First-principles data

As measured, TiMgO3 (R-3) has a bulk modulus of 161 GPa (single crystal, high-pressure single-crystal X-ray diffraction). As measured, TiMgO3 (geikielite, rhombohedral, R-3) has a density of 3.896 g/cm³ (X-ray). DFT-r2SCAN predicts that orthorhombic perovskite TiMgO₃ (Pnma) has a rigidity modulus of 117 GPa, a Young's modulus of 295 GPa, a Poisson's coefficient ν of 0.26, a volumetric mass density of 4.06 g/cm^3, an incompressibility K of 200 GPa and a universal anisotropy index A^U of 0.07.
DFT-r2SCAN gives monoclinic CrNdOSe₂ (C2/m) a B_0 of 100 GPa.
DFT-r2SCAN gives Ca2Pd3As3 (Immm) a 4d orbital population per Pd atom (occupied states) of 9.3, a centroid of the occupied Pd 4d PDOS (E_F = 0) of -3.24 eV, a 4s orbital population per As atom (occupied states) of 1.7, a centroid of the occupied As 4s PDOS (E_F = 0) of -11.55 eV, a 4p orbital population per As atom (occupied states) of 4.0 and a centroid of the occupied As 4p PDOS (E_F = 0) of -3.67 eV.
DFT-r2SCAN gives tetragonal Sn₂AgRhBa (I4̄m2) a ħω_p of 4.37 eV, a r.m.s. Fermi speed of 5.12 ×10⁵ m/s, a ρ_0λ product of 13.9 ×10⁻¹⁶ Ω m², a lowest Drude plasma frequency of 4.25 eV, a ħω_p (max) of 4.43 eV and an electrical resistivity times electron mean free path (ρ·λ) for transport along the best axis of 12.6 ×10⁻¹⁶ Ω m².